Computed values

At the PBEsol level, FrCsAgGaCl6 [F-43m] (remark: without LO-TO splitting) shows a highest optical phonon frequency at Γ of 271 cm^-1.
At the r2SCAN level, ZnCo2In [P4/mmm] (remark: without LO-TO splitting) shows a highest optical phonon frequency at Γ of 282 cm^-1.
According to HSE06, YAuZnAl2 [I4mm] (remark: without LO-TO splitting) has a highest optical phonon frequency at Γ of 299 cm^-1.
According to SevenNet-0 (machine-learned potential), Pd3Au [I4/mmm] (at 8 GPa) (remark: without LO-TO splitting) has a highest optical phonon frequency at Γ of 183 cm^-1.
At the r2SCAN level, chalcopyrite AgAlSe2 [I-42d] (at 1.5 GPa) (remark: without LO-TO splitting) shows a highest optical phonon frequency at Γ of 370 cm^-1.
At the HSE06 level, Ni4AgSb [C2/m] (remark: without LO-TO splitting) shows a highest optical phonon frequency at Γ of 241 cm^-1.
At the r2SCAN level, In4S4TeSe [Imm2] (remark: without LO-TO splitting) shows a highest optical phonon frequency at Γ of 346 cm^-1.
At the GFN1-xTB (tight binding) level, Ga4BAs5 [I-4m2] (remark: without LO-TO splitting) shows a highest optical phonon frequency at Γ of 512 cm^-1.
At the r2SCAN level, BaSrPtGa [R3m] (at 2 GPa) (remark: without LO-TO splitting) shows a highest optical phonon frequency at Γ of 192 cm^-1.
According to PET-OMat-S (machine-learned potential), LiCuAl2Se4 [I-42m] (remark: without LO-TO splitting) has a highest optical phonon frequency at Γ of 398 cm^-1.
At the GFN1-xTB (tight binding) level, InAl2PAs2 [I-4m2] (remark: without LO-TO splitting) shows a highest optical phonon frequency at Γ of 396 cm^-1.
At the r2SCAN+D3(BJ) level, GeSbSe3 [R-3] (remark: without LO-TO splitting) shows a highest optical phonon frequency at Γ of 322 cm^-1.
At the r2SCAN level, Ba2Sc2O5 [P4/mmm] (at 6 GPa) (remark: without LO-TO splitting) shows a highest optical phonon frequency at Γ of 781 cm^-1.
At the rVV10 level, W2SSe3 [P-1] (remark: without LO-TO splitting) shows a highest optical phonon frequency at Γ of 394 cm^-1.
At the PBEsol level, LuNbO4 [C2/m] (remark: without LO-TO splitting) shows a highest optical phonon frequency at Γ of 847 cm^-1.
Experiment gives Cu3SbS4 (I-42m) a highest zone-centre phonon of 340 cm⁻¹ (nanostructure, micro-Raman). At the r2SCAN level, Cu3SbS4 [P-43m] (on the lattice of Cu3AsS4) (remark: without LO-TO splitting) shows a highest optical phonon frequency at Γ of 336 cm^-1.